Computed values

copper aluminum chromium sulfide (CuAlCr4S8) in F-43m, no. 216 | PBE | maximum local spin moment 2.668 Bohr magnetons; vs measured: ordered moment 2.2 μB (for Cr, 2 K, powder neutron diffraction)
hafnium zirconate in Pc, no. 7, at 8 GPa | PBEsol | harmonic mean of the directional hole effective masses 1.524 m_0
Zr2Ag in I4/mmm | PBEsol | unit cell dimension a 3.204 Å | lattice parameter c 12.02 Å | theoretical density 7.815 g cm⁻³ | mean nearest-neighbour distance 2.991 Å; vs measured: a = 3.246, c = 12.004 Å (X-ray powder diffraction)
fcc palladium | GFN1-xTB (tight binding) | polycrystalline longitudinal elastic wave velocity v_l 3.868 km s⁻¹ | transverse sound velocity v_t of the polycrystalline aggregate 1.076 km s⁻¹ | elastic Debye temperature θ_D 145.5 K; vs measured: longitudinal speed of sound 4540 m/s (fcc, 293 K), transverse speed of sound 1900 m/s (fcc), Debye temperature 275 K (from elastic constants, elastic constants extrapolated to 0 K)
Ga2TeS in R-3m, no. 166 | MACE-MPA-0 (machine-learned potential) | softest optical mode frequency at q = 0 (negative if unstable) -50.42 1/cm
SnCO4 in C2/m, no. 12 | PBE | computed direct band gap 1.391 eV
magnesium cadmium tin oxide (MgCd2SnO4) in P3m1, no. 156 | revTPSS | average DOS within approximately ±0.2 eV of the Fermi level 0.084 states/eV per atom
BiSb3Se3Te3, atomically thin sheet, +2.4% biaxial strain in its plane | HSE06@PBE | computed direct band gap 1.187 eV
lithium titanium molybdenum oxide (Li2TiMoO6) in R3, no. 146 | SCAN | computed direct band gap 3.030 eV
intermetallic PdNi6Cu2Sn3 in P-3m1, no. 164 | r2SCAN+rVV10 | volume per atom 13 Å³ per atom
zinc(II) sulfide in P63mc, no. 186, +0.8% biaxial strain in the (11-20) plane | Stillinger-Weber (force field) | volume per atom 20 Å³ per atom; vs measured: unstrained ZnS (16-layer polytype, P63mc): volume 19.78 Å³/atom (diffraction)
TaV3O8 in Cmmm, -1.6% biaxial strain in the (100) plane | PBEsol | maximum distance from Ta to its first-shell neighbors 1.997 Å | lattice strain Δd/d_0 of the (100) planes 0.583 %
SnSi2O6 in C222, no. 21 | PBEsol | theoretical density 3.073 g cm⁻³ | mean nearest-neighbour distance 1.654 Å | unit cell dimension a 5.217 Å | lattice constant b 9.551 Å | lattice parameter c 5.875 Å | average nearest-neighbor distance at the 4-coordinate Sn site 1.928 Å
tungsten molybdenum telluride (WMo3Te8) in Pmm2, no. 25 | HSE06@PBE | computed bandgap 1.1 eV
cesium copper chloride (CsCu2Cl3) in Cmcm, no. 63, +1.5% biaxial strain in the (001) plane | PBE (remark: doubtful) | harmonic mean of the directional hole effective masses 3.929 m_0
Zn2NBr, atomically thin sheet, +2% biaxial strain in its plane | PET-OMat-S (machine-learned potential) | strain energy 7.595 meV atom⁻¹ | average in-plane stress σ_2D (+ tensile, − compressive) 2.150 N/m